Simulation summary

PBEsol predicts that the calcium vanadium oxide CaV₂O₄ [Pnma, orthorhombic] has a spin polarisation in the vicinity of the Fermi level of 88.23 % and a maximum local spin moment of 1.482 μ_B. Measurements on it find an ordered moment of 1.06 μB (for V, at 4.2 K, by neutron diffraction, on a polycrystal). AM05 predicts that the Sc-Hf-Ga compound ScHfGa₄ [F4̄3m, cubic] (on the lattice of ScHfAl4) has an electronic DOS in a window of about ±0.2 eV centered on the Fermi energy of 0.380 states/eV per atom. r2SCAN predicts that V8Ga4BC3 [R3m] (+0.8% biaxial strain in the (0001) plane) has a lattice constant a of 5.869 Å, a lattice parameter c of 19.36 Å, a volumetric mass density of 6.327 g/cc, a mean NN distance of 2.191 Å, a shortest bond length from Ga to its first coordination sphere of 2.687 Å and a distance from Ga to its farthest first-shell neighbor of 3.210 Å. HSE06 predicts that MgAgAs-type TiPtGe (-0.75% uniaxial strain along [110]) has a volume per atom of 17.3 Å³ per atom. rVV10 predicts that C5FeSe5 [C2/c] has a hole effective mass (harmonic mean over directions) of 1.119 m_0. r2SCAN predicts that Cu2CaSiTe4 [I-42m] has a hole effective mass (harmonic mean over directions) of 0.520 m_0. rVV10 gives C7H5Br2NO2 [P-1] a volume per atom of 12.0 Å³ per atom. Experiment gives it a volume of 12.35 Å³/atom (293 K, diffraction). HSE06 predicts that BaCaZn2 [R3m] has a formation energy per atom of -0.16 eV atom⁻¹. HSE06 predicts that KCO₂H [Cmcm, orthorhombic] (-2% biaxial strain in the (100) plane) has a calculated Eg^dir of 6.260 eV, a median photon energy hν for optical transitions of 14.83 eV, a total energy per atom referenced to zero strain of 1.646 meV per atom and an average in-plane normal stress (+ tensile, − compressive) of -0.721 GPa. r2SCAN gives the Rh-Li-Zn-Ga compound RhLiZnGa [Pm, monoclinic] a shortest bond length from Rh to its first coordination sphere of 2.506 Å. HSE06 predicts that Ba₅B₃O₉F [Cm, monoclinic] has a calculated Eg^dir of 5.326 eV. Measurements on Ba5B3O9F (orthorhombic, Sr5(BO3)3F type, Pnma) find an optical gap of 5.3 eV (single crystal, 300 K, optical absorption). PBEsol gives the cobalt nickel boride CoNiB₂ [Pmc2₁, orthorhombic] a volume per atom of 7.7 Å³ per atom. r2SCAN gives the V-Nb-Au compound VNb₆Au [Amm2, orthorhombic] a volume per atom of 17.3 Å³ per atom. r2SCAN gives Hg₃Zn₅S₆Te₂ [P3m1, trigonal] a bulk elastic modulus of 61 GPa. PBEsol predicts that SrZn2Sb2 [P-3m1] (+1.2% uniaxial strain along [1-100]) has a volume per atom of 26.6 Å³ per atom. Experiment gives unstrained SrZn2Sb2 (P-3m1) a volume of 27.06 Å³/atom (diffraction). PBEsol predicts that manganese tetraboride [Immm, orthorhombic] (-1.2% biaxial strain in the (100) plane) has a distance from B to its farthest first-shell neighbor of 2.163 Å and a strain component in the direction normal to (100) of 0.549 %. r2SCAN gives the Pt-Cu compound Pt₃Cu₂ [R3̄m, rhombohedral] a volume per atom of 14.0 Å³ per atom. PBEsol gives In4Ga2P3As3 [P-4m2] a shear modulus (VRH average) of 33.42 GPa, a Young's modulus E in the Hill approximation of 85.55 GPa, a C11 of 115.9 GPa, a C12 of 27.88 GPa and a C13 of 49.71 GPa. SevenNet-l3i5 (machine-learned potential) predicts that the ruthenium germanide Ru₃Ge [Pm3̄m, cubic] has a bulk elastic modulus of 289 GPa. revTPSS gives the hafnium tin platinum selenide HfSnPt₂Se₈ [P2/m, monoclinic] a hole effective mass (harmonic mean over directions) of 0.467 m_0. r2SCAN+rVV10 predicts that the molybdenum cobalt nickel silicide Mo₃Co₂NiSi₃ [P3m1, trigonal] (-2% uniaxial strain along [1-100]) has a volume per atom of 14.0 Å³ per atom. HSE06 gives the Sr-Cu-Sn compound SrCu₄Sn₂ [I4/mcm, tetragonal] a calculated Eg of 0.00 eV. r2SCAN predicts that Zr₂Re₂STe₇ [P3m1, trigonal] has an electronic DOS in a window of about ±0.4 eV centered on the Fermi energy of 0.535 states/eV per atom. r2SCAN gives the Hf-Co-Ga compound Hf₃Co₄Ga [P4/mmm, tetragonal] (remark: doubtful) a formation energy per atom of -0.40 eV atom⁻¹. PBEsol gives the Mg-Ag-Cd compound Mg₅Ag₆Cd [Immm, orthorhombic] a bulk elastic modulus of 77 GPa. PBEsol gives the Fe-Co-Pd compound FeCo₉Pd₂ [P3m1, trigonal] a volume per atom of 11.3 Å³ per atom. SevenNet-0 (machine-learned potential) predicts that LiNbO2 [P63/mmc] (-1.2% uniaxial strain along [11-20]) has a volume per atom of 9.9 Å³ per atom. Measurements on unstrained LiNbO2 (P63/mmc) find a volume of 9.66 Å³/atom (diffraction). rVV10 gives NbS3 [Cmcm] a formation energy per atom of -0.92 eV atom⁻¹. HSEsol predicts that cubic calcium titanium trioxide [Pm3̄m, cubic] has a calculated Eg^dir of 3.810 eV and a median photon energy hν for optical transitions of 8.225 eV. Experimentally, CaTiO3 (orthorhombic perovskite, Pnma) has a smallest direct gap of 3.5 eV (Gamma-Gamma, approximate). HSE06 predicts that the strontium magnesium tantalum oxide SrMg₂Ta₂O₈ [R3m, rhombohedral] (on the lattice of SrMg2V2O8) has a mean NN distance of 1.870 Å and a ⟨d⟩ from the Ta site to its 4 NNs of 1.826 Å. MACE-MPA-0+D3(BJ) (machine-learned potential) gives SrAg₂SiTe₃Se [P1, triclinic] a volume per atom of 27.2 Å³ per atom. PBEsol gives the Ta-Ti-W-Co compound Ta₂TiWCo₈ [P4̄m2, tetragonal] (at 2 GPa) an electronic DOS in a window of about ±0.4 eV centered on the Fermi energy of 1.450 states/eV per atom, a spin polarisation in the vicinity of the Fermi level of -8.25 % and a maximum local spin moment of 0.279 μ_B.